Simulation summary

Experiment gives InCl3 (C2/m) a formation enthalpy of -128.4 kcal/mol (298 K). When InCl$_{3}$ (space group C2/m) is calculated with revPBE+D3, the enthalpy of formation is -1.25 eV/atom. When Cu$_{3}$N (space group Pm$\bar{3}$m) is calculated with PBE0 (remark: the highest polar mode's), the ν$_{TO}$(Γ) is 661 1/cm. Experiment gives K3Nb2AsSe11 (Cc) a volume of 27.76 Å³/atom (diffraction). When K3Nb2AsSe11 (space group Cc) is calculated with AM05, the atomic volume is 28.8 Å³/atom. Experimentally, Ru4PrP12 (Im-3) has a bulk modulus of 207 GPa (give or take 12, at room temperature, by x-ray diffraction under pressure, on a powder). When skutterudite Ru$_{4}$PrP$_{12}$ is calculated with HSEsol, the bulk modulus is 196 GPa. In the lab, KCl (Fm-3m) shows a volume of 30.94 Å³/atom (diffraction). We ran RPBE on B1 KCl and found that its atomic volume is 35.6 Å³/atom. Experiment gives TlBr (Pm-3m) a bulk modulus of 22.4 GPa (CsCl type, 300 K, adiabatic). We ran DFT (LDA) on B2 TlBr and found that its bulk modulus is 34 GPa. When Mg2Sn (Fm-3m) is measured, the formation enthalpy is -75 kJ/mol (experimental value quoted from earlier work). When antifluorite Mg2Sn (space group Fm-3m) is calculated with BLYP, the enthalpy of formation is -0.26 eV/atom. When tetragonal CsAuCl$_{3}$ perovskite (space group I4/mmm) is calculated with r2SCAN+rVV10, corrected for spin-orbit coupling, the enthalpy of formation is -1.32 eV/atom. We ran DFT-r2SCAN on sulvanite-type Cu$_{3}$NbS$_{4}$ and found that its enthalpy of formation is -0.72 eV/atom. In experiments on YPO4 (I41/amd), the highest zone-centre phonon is 1056 cm⁻¹ (295 K, micro-Raman). We ran PET-MAD, harmonic, on a structure that the potential relaxed and DFT didn't on tetragonal YPO$_{4}$ (remark: without LO-TO splitting) and found that its highest optical phonon frequency at Γ is 1019 1/cm. Experimentally, AuGa2 (Fm-3m) has a volume of 18.57 Å³/atom (diffraction). We ran rev-vdW-DF2 on fluorite-type AuGa$_{2}$ and found that its atomic volume is 19.7 Å³/atom. We ran OFR2 on γ'-MoC and found that its elastic stiffness c33 is 477 GPa, its elastic stiffness c44 is 158 GPa and its elastic stiffness c66 is 177 GPa. Measurements on Fe2O3 (R-3c) find a shear modulus of 93 GPa (trigonal, polycrystal, 293 K), a Young's modulus of 275 GPa (hematite), a Poisson's ratio of 0.27 (hematite, approximate) and a C11 of 355.9 GPa (single crystal, 298 K, ultrasonic). When alpha-Fe2O3 (space group R-3c) is calculated with RPBE, the modulus of elasticity in shear (isotropic) is 62.7 GPa, the orientation-averaged Young's modulus is 166 GPa, the ν$_{iso}$ is 0.326, the elastic stiffness c11 is 269 GPa, the elastic stiffness c12 is 131 GPa and the elastic stiffness c13 is 99.8 GPa. When perovskite KCoF3 (space group Pm-3m) is calculated with vdW-DF2 (remark: in its own antiferromagnetic order), the magnetic moment per atom is 0.00 Bohr magnetons per atom. When Ca (Fm-3m) is measured, the Debye temperature is 230 K (fcc, low-temperature value). When fcc Ca (space group Fm-3m) is calculated with HSE06+D3, the T$_{Debye}$ is 244 K. We ran revTPSS on cubic perovskite TlMnCl3 (space group Pm-3m) and found that its calculated minimum vertical gap between the valence and conduction bands is 2.82 eV. In experiments on LaInO3 (Pnma), a = 5.92, b = 8.2, c = 5.71 Å (polycrystal, 95% dense, powder X-ray diffraction, on the paper's own axes). When orthorhombic perovskite LaInO$_{3}$ is calculated with vdW-DF3-opt2, the a-axis lattice constant is 5.973 angstrom, the lattice constant b is 8.244 angstrom and the c-axis length is 5.727 angstrom. As measured, CuWO4 (P-1) has a = 4.709, b = 5.845, c = 4.884 Å (triclinic cuproscheelite, powder x-ray diffraction, on the paper's own axes). When triclinic CuWO$_{4}$ (space group P$\bar{1}$) is calculated with DFT-PBEsol, the a-axis lattice constant is 4.704 angstrom, the lattice constant b is 4.870 angstrom, the c-axis length is 5.891 angstrom, the lattice angle α is 87.30 °, the crystallographic angle β is 81.73 ° and the lattice angle γ is 86.63 °. When ZrV2 (Fd-3m) is measured, the volume is 17.01 Å³/atom (diffraction). When cubic Laves phase ZrV$_{2}$ is calculated with vdW-DF3-opt2, the atomic volume is 16.1 Å³/atom. In the lab, Bi2Te3 (R-3m) shows an electronic permittivity of 85 (single crystal, in the basal plane, infrared optics). We ran BLYP on rhombohedral Bi2Te3 (space group R-3m) (remark: it relaxed far from the starting structure) and found that its high-frequency relative permittivity is 11.9. Measurements on TiCl2 (P-3m1) find a = 3.561, c = 5.875 Å. When CdI2-type TiCl$_{2}$ is calculated with LAK (remark: it relaxed far from the starting structure), the a-axis lattice constant is 3.726 angstrom and the c-axis length is 5.808 angstrom. Experiment gives BiB3O6 (C2) a bulk modulus of 38 GPa (high-pressure powder XRD). We ran r2SCAN+D3 on alpha-BiB$_{3}$O$_{6}$ (space group C2) and found that its bulk modulus is 54 GPa. Experiment gives Y2O3 (Ia-3) a = 10.596 Å (diffraction). We ran r2SCAN+D4 on cubic Y$_{2}$O$_{3}$ (space group Ia$\bar{3}$) and found that its a-axis lattice constant is 10.589 angstrom. We ran AM05 on DyNiSb (space group F$\bar{4}$3m) and found that its enthalpy of formation is -0.94 eV/atom.